C10H8CdN6S2 [Cmce] by r2SCAN + spin-orbit coupling -> valence spin splitting 0.00 meV, valence spin splitting coefficient α 0.00 eV Å, conduction spin splitting 0.00 meV, conduction spin splitting coefficient α 0.00 eV Å
Cr2UVO8 [Cmmm] by DFT-HSE06 -> computed band gap 1.9 eV
stumpflite (PtSb) by DFT-r2SCAN -> states at the Fermi level per eV per atom of its element (Pt 5d) 0.36, states at the Fermi level per eV per atom of its element (Sb 5s) 0.091, states at the Fermi level per eV per atom of its element (Sb 5p) 0.38
PdSe2 [Cmce] by r2SCAN+rVV10 -> volume 21 Å³/atom [measured: PdSe2 (Pbca): volume = 21.20 Å³/atom (diffraction)]
HfRhIn [P-62m] by DFT-r2SCAN -> resistivity times mean free path along worst axis 44.7 ×10⁻¹⁶ Ω m², spin polarisation of current 27 %
HfCoCu [Cmcm] by DFT-r2SCAN -> nearest neighbours (Cu–Cu) 2.46 Å, nearest neighbours (Co–Cu) 2.47 Å, nearest neighbours (Hf–Co) 2.62 Å
Sr6CuAu2 [Pnnm] by DFT-r2SCAN -> plasma frequency 1.92 eV, rms Fermi velocity 3.23 ×10⁵ m/s, resistivity times mean free path 47.7 ×10⁻¹⁶ Ω m², lowest plasma frequency 1.80 eV, highest plasma frequency 2.08 eV, resistivity times mean free path along best axis 41.2 ×10⁻¹⁶ Ω m²
KCuI2Br6 [P-1] by r2SCAN+rVV10 -> electron effective mass 1.40 m_e
rock-salt TiN by DFT-r2SCAN -> states at the Fermi level 0.41 per eV per atom
SrMgPdGe2 [I-4m2] by DFT-r2SCAN -> electrons per atom (filled shells, Pd 4d) 9.4, band centre from the Fermi level (filled shells, Pd 4d) -2.92 eV, electrons per atom (filled shells, Ge 4s) 1.6, band centre from the Fermi level (filled shells, Ge 4s) -8.50 eV, electrons per atom (filled shells, Ge 4p) 3.5, band centre from the Fermi level (filled shells, Ge 4p) -2.39 eV
Sr2Pd4CuAs3 [P-4m2] by DFT-r2SCAN -> mean Bader charge (Sr) 1.43 e, mean Bader charge (Pd) -0.43 e, mean Bader charge (Cu) 0.05 e, mean Bader charge (As) -0.40 e
VCrMnAl [F-43m] by DFT-r2SCAN -> computed band gap 0.0 eV
Ca2PdCuSb2 [P-6m2] by DFT-r2SCAN -> electrons per atom (filled shells, Pd 4d) 9.5, band centre from the Fermi level (filled shells, Pd 4d) -2.72 eV, electrons per atom (filled shells, Cu 3d) 9.8, band centre from the Fermi level (filled shells, Cu 3d) -2.82 eV, electrons per atom (filled shells, Sb 5s) 1.7, band centre from the Fermi level (filled shells, Sb 5s) -9.41 eV
Ac2Ni2I [P-6m2] by r2SCAN+rVV10 -> interband ε2 (3 eV) 9.9, interband ε2 (5 eV) 6.1
Nb2MoIn [P4/mmm] by DFT-r2SCAN -> volume 18 Å³/atom
SrRhO3 [I4/mcm] by DFT-r2SCAN -> states at the Fermi level 0.33 per eV per atom
SrAu2SnGe [P4/nmm] by DFT-r2SCAN -> unscreened plasma energy of free electrons 5.38 eV, least unscreened plasma energy over polarisations 5.10 eV, lowest plasmon 12.42 eV, plasmonic quality −ε1/ε2 at 633 nm 0.18, sunlight absorbed by an opaque piece 39 %, daylight through a 10 nm film 34 %
Mg2P2Se6 [C2/m] by r2SCAN+rVV10 -> elastic constant (C11) 93.7 GPa, elastic constant (C12) 24.1 GPa, elastic constant (C13) 5.8 GPa, elastic constant (C22) 94.0 GPa, elastic constant (C23) 6.1 GPa, elastic constant (C33) 31.5 GPa
Cm2Br3 [C2/m] by r2SCAN+rVV10 -> volume 31 Å³/atom
MgNi4P2 [R-3m] by DFT-r2SCAN -> plasma frequency 5.16 eV, rms Fermi velocity 4.83 ×10⁵ m/s, resistivity times mean free path 9.77 ×10⁻¹⁶ Ω m², lowest plasma frequency 3.92 eV, highest plasma frequency 5.67 eV, resistivity times mean free path along best axis 8.67 ×10⁻¹⁶ Ω m²
La2HfN2S2 [I4/mmm] by DFT-r2SCAN -> hole mass (in the ab plane) 0.33 m_e, hole mass (along c) 3.9 m_e
MnAg3Zn4 [P4/mmm] by DFT-r2SCAN -> formation energy 0.0 eV/atom
NaNpTaO6 [P-31c] by r2SCAN+U -> energy above hull 92 meV/atom, density 6.92 g/cm³
La2Nb2O5S2 [I4/mmm] by DFT-HSE06 -> computed band gap 0.0 eV